compound, symmetry, case, functional, remark, result, measured
monoclinic zinc tin trioxide, "C2/m, #12", -, PBE, -, calculated energy gap 0.68 eV, "ZnSnO3 (R-3): band gap 3.7 eV (powder, optical absorption)"
rhombohedral vanadium trifluoride, "R-3c, #167", -, PBE, doubtful, N(E) within ~0.4 eV of E_F 0.651 states/eV per atom; spin polarization near the Fermi level 100 %, -
pyrite-type palladium diselenide (001), -, 12.4 Å thick layer, LDA, -, workfunction 5.26 eV, "PdSe2 (puckered pentagonal layered, Pbca): work function 4.88 eV (film, 20 layers, Kelvin probe force microscopy)"
beta-calcium digermanide (11-20), -, 8.0 Å thick layer, HSE06, -, workfunction 3.62 eV, -
β-NOTa (001), -, 5.1 Å thick layer, PBE0@PBE, -, VBM depth below vacuum 8.03 eV, -
tetragonal Al2GaNP2 (100), "I-4m2, #119", 7.3 Å thick layer, r2SCAN+D3(BJ), -, VBM depth below vacuum 5.20 eV, -
trigonal AlGa2P3, "P3m1, #156", -, PBE, -, average volume per atom 20.9 Å³/atom, -
tetragonal FeNi6Pt, "P4/mmm, #123", -, PBEsol, -, N(E) within ~0.4 eV of E_F 1.161 states/eV per atom; spin polarization near the Fermi level -53.04 %; highest spin moment of any atom 2.833 Bohr magnetons, -
t-zirconium(IV) oxide, -, "Sb replacing Zr, on 1 of 8 sublattice sites", PBEsol, -, calculated largest gap near E_F 1.849 eV; calculated ε(lowest unoccupied) − ε(highest occupied) 0.206 eV, "undoped ZrO2 (tetragonal, P42/nmc): band gap 5.8 eV"
trigonal ordered In0.5Ga0.5As0.5Sb0.5 (11-20), "P3m1, #156", 4.4 Å thick layer, PBE, -, electron affinity 3.73 eV, -
tetragonal Co2FeNi, "I-4m2, #119", -, PET-OMat-S (machine-learned potential), without LO-TO splitting, maximum zone-center phonon frequency (no LO-TO splitting) 271 cm⁻¹, -
Sn3Si4Ge7, R3m, -, SCAN, -, ΔE_f 0.10 eV/atom, -
hcp elemental ruthenium (0001), "P6_3/mmc, #194", 8.6 Å thick layer, PBE, -, average nearest-neighbor distance 2.598 Å; film thickness (nucleus to nucleus) 6.298 Å; separation of the closest pair of atoms 2.598 Å, -
zinc-blende aluminium arsenide (110), -, 18.1 Å thick layer, RPBE, -, electron affinity 4.29 eV, "AlAs (zincblende, F-43m): electron affinity 3.5 eV (298 K)"
orthorhombic silver orthothiophosphate (100), "Pmn2_1, #31", 11.3 Å thick layer, HSE06@PBE, -, calculated energy gap 2.93 eV, "bulk Ag3PS4 (Pmn21): band gap 2.43 eV (powder, diffuse reflectance)"
rhombohedral Al2CS (11-20), "R3m, #160", 6.9 Å thick layer, r2SCAN, -, electron affinity 3.48 eV, -
orthorhombic ordered Hf0.5Ti0.5O2, "P2_12_12, #18", "Nb replacing Ti, on 1 of 4 sublattice sites", mBJ, -, total spin magnetic moment of the cell 1 Bohr magnetons; highest spin moment of any atom 0.549 Bohr magnetons, -
orthorhombic ordered Cd0.5Zn0.5S0.5Se0.5, "Pmm2, #25", -, PBE, -, incompressibility 55 GPa, -
Ni, Fm-3m, -, WC, -, N(E) within ~0.4 eV of E_F 1.522 states/eV per atom; spin polarization near the Fermi level -63.95 %; highest spin moment of any atom 0.636 Bohr magnetons, "ordered moment 0.62 μB (for Ni, neutron scattering)"
γ-Si3N4, Fd-3m, "In substituting for Si (6-fold site), 1 in 12", PBE+D3, doubtful: it includes the strain energy of another functional's geometry, substitution energy 6.81 eV, -
orthorhombic AlRe2SbY2 (010), "Amm2, #38", 4.2 Å thick layer, r2SCAN, -, workfunction 3.72 eV, -
cubic Ni2O4Zn, "Fd-3m, #227", -, PBE, -, N(E) within ~0.4 eV of E_F 0.519 states/eV per atom; spin polarization near the Fermi level 88.96 %; highest spin moment of any atom 0.786 Bohr magnetons, -
rhombohedral ordered Cd0.5Zn0.5Se (11-20), "R3m, #160", 4.1 Å thick layer, HSE06@PBE, -, calculated energy gap 3.05 eV, "bulk Cd0.5Zn0.5Se (alloy, F-43m): band gap 2.1 eV (experimental value quoted from Adachi's 2009 compilation)"
monoclinic ordered PbZr0.6Ti0.4O3, "Cm, #8", "Al replacing Pb (site 3 of 5), on 1 of 5 sublattice sites", PW91, -, total spin magnetic moment of the cell 1 Bohr magnetons; highest spin moment of any atom 0.620 Bohr magnetons, -